First-principles data

Within rVV10, BaBrI (F$\bar{4}$3m, No. 216) is found to have a lowest optical phonon at the zone centre (negative if imaginary) of 83.52 cm⁻¹.
LaTiSO6 (#149) was studied in PBEsol (remark: doubtful: it includes the strain energy of another functional's geometry), where its formation energy equals -2.28 eV per atom.
Within revPBE, BaGeMoO$_6$ (P312, No. 149) is found to have a calculated band gap of 1.72 eV.
Within PBEsol, Ca$_2$SnVO$_6$ (calcium tin vanadium oxide) (P4/mmm, No. 123) (remark: doubtful) is found to have a net magnetic moment of 0.07 μB per atom.
Within PBEsol, ordered Cd$_{0.25}$Zn$_{0.75}$S (Amm2, No. 38) is found to have a formation energy of -0.70 eV per atom.
NbMoTe4 (P-6m2) (-3% uniaxial strain along [11-20]) was studied in rVV10, where its mean transverse strain equals 1.228 %.
When ZnTe (P63mc) is measured, the band gap is 2.3 eV (nanostructure, micro-photoluminescence of single nanowires at room temperature). Within LDA, wurtzite ZnTe (P63mc) is found to have a calculated smallest direct gap of 1.368 eV.
CoPt3Ni4Si8 (Cm) (-1.5% uniaxial strain along [001], other dimensions held) was studied in PBEsol, where its calculated band gap equals 0.00 eV.
InSc$_3$O$_6$ (indium scandium oxide) (Cm, No. 8) was studied in PBE, where its volume equals 12.6 Å³ per atom.
Experiment gives unstrained ZrOS (phase not stated) a density of 4.87 g/cm³. tetragonal zirconium oxide sulfide ((001) in-plane biaxial strain of +1%) was studied in PBE, where its lattice constant a equals 3.647 Å, its lattice constant c equals 6.344 Å, its density equals 5.482 g/cm³, its mean distance to the nearest neighbour equals 2.383 Å, its shortest distance from O to its first shell of neighbours equals 2.208 Å and its longest distance from O to its first shell of neighbours equals 2.208 Å.
Within LDA, SrPbBr$_4$ (strontium lead bromide) (P4/nmm, No. 129) (under 8 GPa) is found to have a calculated band gap of 1.75 eV.
Within PBEsol, IrPdNi2Si2Ge2 (Pm) (-1.5% biaxial strain in the (001) plane) is found to have a volume of 13.6 Å³ per atom.
Hg$_2$Zn$_4$Se$_5$Te (P3m1, No. 156) was studied in PBEsol, where its volume equals 25.4 Å³ per atom.
Within PBEsol, ScTaPd$_6$ intermetallic (P4/mmm, No. 123) (-1.5% strain applied along the [110] axis) is found to have a calculated band gap of 0.00 eV.
When unstrained Li2ZrTeO6 (R3) is measured, the band gap is 4.06 eV. Within r2SCAN+D3(BJ)-ATM+SOC, Li$_2$ZrTeO$_6$ (R3, No. 146) ((0001)-plane biaxial strain: +1.6%, cell clamped out of plane) is found to have a calculated band gap of 3.65 eV.
Within LAK, Pb$_3$MgSe$_4$ (lead magnesium selenide) (R$\bar{3}$m, No. 166) is found to have a hole mass (harmonic mean over directions) of 0.206 m_e.
Within MACE-MPA-0 (machine-learned potential), MoFeB$_8$ (molybdenum iron boride) (C2/m, No. 12) is found to have a volume of 7.9 Å³ per atom.
Within r2SCAN, Au$_2$O$_2$Se (I4/mmm, No. 139) (remark: doubtful) is found to have a density of states within about 0.2 eV of the Fermi level of 0.802 states/eV per atom.
Li$_2$TaSbO$_6$ (R3, No. 146) ((11$\bar{2}$0) in-plane biaxial strain of +1.2%) was studied in RPBE (remark: doubtful), where its mean electron effective mass equals 0.67 electron masses.
TaW$_2$Ge$_3$Si$_3$ (I4mm, No. 107) was studied in r2SCAN, where its formation energy equals -0.12 eV per atom.
Within PBE, Fe$_2$Co$_3$Ni$_3$ intermetallic (Pmmm, No. 47) (-1.2% strain applied along the [100] axis) is found to have a density of states within about 0.2 eV of the Fermi level of 0.843 states/eV per atom, a spin polarisation near the Fermi level of -63.08 %, a largest spin moment on one atom of 2.704 μB, an energy relative to the unstrained cell of 0.684 meV/atom and a uniaxial stress, positive in tension of -1.492 GPa.
ordered Ga$_{0.25}$In$_{0.75}$N (P$\bar{4}$3m, No. 215) was studied in PBE, where its lowest optical phonon at the zone centre (negative if imaginary) equals 117.9 cm⁻¹.
KSbHf$_2$O$_6$ (I$\bar{4}$2m, No. 121) was studied in PBEsol, where its mean electron effective mass equals 0.46 electron masses.
Within rigid-ion Morse (force field), ZrO$_2$ (zirconium(IV) oxide) (P4$_2$/nmc, No. 137) (-1.2% strain applied along the [001] axis) (remark: doubtful: this method may have relaxed the cell to another structure than the given one) is found to have a lowest optical phonon at the zone centre (negative if imaginary) of 444.4 cm⁻¹.
Within r2SCAN, a sheet of WReS4 (-1% uniaxial strain along a shortest lattice vector) is found to have a density of states within about 0.2 eV of the Fermi level of 0.555 states/eV per atom, an energy relative to the unstrained cell of -0.098 meV/atom and a uniaxial stress, positive in tension of -0.091 N/m.
As measured, AlP (F-43m) has a formation enthalpy of -166.5 kJ/mol, or -0.8628 eV/atom (single crystal, 298 K). wurtzite AlP (P63mc) was studied in r2SCAN, where its formation energy equals -0.74 eV per atom.
Within PBEsol, NiCuAl$_2$ intermetallic (P2/m, No. 10) ((001) in-plane biaxial strain of +0.5%) is found to have a volume of 12.8 Å³ per atom.
Within PBEsol, Co$_3$Ni$_3$GeSi$_2$ (Pm, No. 6) is found to have a calculated band gap of 0.00 eV.
zinc blende Si$_{0.5}$Ge$_{0.5}$ (F$\bar{4}$3m, No. 216) was studied in SCAN, where its energy relative to the Imm2 structure equals 11.45 meV/atom.
A sheet of CrFeBr6 (+1.6% biaxial strain in its plane) was studied in PBE (remark: not the ground state), where its net magnetic moment equals 1.00 μB per atom.
LiTiO$_2$ (lithium titanium oxide) (R3m, No. 160) was studied in LAK, where its calculated band gap equals 0.00 eV.
Within PBE, W4Pt3 (Fmm2) (on the lattice of W4Ag3) is found to have a mean distance to the nearest neighbour of 2.735 Å and a mean distance from the Pt site to its 14 nearest neighbours of 3.007 Å.